[PBEsol] Pb2 Sr1 [P2₁/m], on the lattice of SrSb2: calculated energy band gap = 0.00 eV
[OFR2] Cu2 Li1 Mg3 [P4/mmm], on the lattice of Mg3LiAg2: N(E) within ~0.2 eV of E_F = 0.358 states/eV per atom
[r2SCAN+rVV10] B1 O4 W1 [I-4]: ΔH_f = -2.04 eV per atom
[r2SCAN] Gd2 Hf1 N2 S2 [I4/mmm]: hole effective mass m_h* harmonically averaged over directions = 0.362 m_0, maximum local spin moment = 6.760 μB
[PET-MAD-S 1.6 (machine-learned potential)] In4BiS3 [I4/mmm]: ΔH_f = -0.42 eV per atom
[PBEsol] MnFe3PtNi3 [P-4m2]: ΔH_f = -0.06 eV per atom
[HISS] ScBi [R-3m], on the lattice of AmBi: N(E) within ~0.4 eV of E_F = 0.097 states/eV per atom
[rev-vdW-DF2] ScGe2BiTe5 [P3m1], -3% biaxial strain in the (0001) plane, other dimensions held (remark: doubtful: two programs disagree under rev-vdW-DF2): conduction-band effective mass = 1.23 m_0
[SCAN0] C₈H₄N₂ [P2₁/c], at 3 GPa: calculated energy band gap = 4.71 eV
[r2SCAN+SOC] P2 Pd8 Sb1 [C2/m], +0.75% biaxial strain in the (100) plane: calculated energy band gap = 0.00 eV
[r2SCAN] Al4 Ca1 Pd2 Si2 Sr1 [C2], -1.2% biaxial strain in the (100) plane: N(E) within ~0.2 eV of E_F = 0.263 states/eV per atom, average in-plane stress (tensile positive) = -1.964 GPa
[rVV10] germanium(IV) sulfide [P4₂/nmc]: a = 3.540 Å, cell parameter along the c axis = 10.88 Å, volumetric mass density = 3.331 g/cm3, avg. NN distance r_NN = 2.279 Å [measured: a = 3.469, c = 10.975 Å (powder, Rietveld refinement); GeS2 (phase not stated): density = 2.94 g/cm³ (287 K)]
[r2SCAN] Li7Al3 [C2/m], on the lattice of Ag7Al3 (remark: doubtful): N(E) within ~0.2 eV of E_F = 0.357 states/eV per atom
[HSE06] NaSnCl3 [Pm], on the lattice of CuSnCl3: calculated energy band gap = 3.93 eV
[r2SCAN+SOC] In1 La4 Sn3 Zn4 [Pm]: N(E) within ~0.4 eV of E_F = 0.524 states/eV per atom
[r2SCAN] H6 Na1 Pb1 Rh1 [F-43m]: volume per atom = 11.2 A^3/atom
[r2SCAN] Ag4 C1 Se6 Si1 [Pm]: volume per atom = 23.7 A^3/atom
[RPA@r2SCAN] Al4 Cu5 Ta1 [P4/mmm]: ΔH_f = -0.13 eV per atom
[BEEF-vdW] Co1 Fe1 Ga2 Mo2 Re2 [P-4m2]: N(E) within ~0.2 eV of E_F = 0.596 states/eV per atom, spin polarization near the Fermi level = 24.53 %, maximum local spin moment = 0.858 μB
[MACE-MPA-0 (machine-learned potential)] Fe6 Ge1 O8 [Fm-3m], at 6 GPa: volume per atom = 13.2 A^3/atom
[r2SCAN] NbVRh6 [P-6m2]: B_0 = 274 GPa
[r2SCAN] Al3 S4 [Fd-3m]: volumetric mass density = 2.757 g/cm3, avg. NN distance r_NN = 2.334 Å, a = 10.03 Å, shortest Al nearest-neighbor distance = 2.293 Å
[PET-OMat-S (machine-learned potential)] Br4 Rb2 S1 [I4/mmm], +3% shear strain between [100] and [001]: strain energy per atom = 0.441 meV atom⁻¹, tangential stress = 0.119 GPa
[EAM (force field)] Co2 Cu1 Zr3 [Cmmm]: volume per atom = 16.1 A^3/atom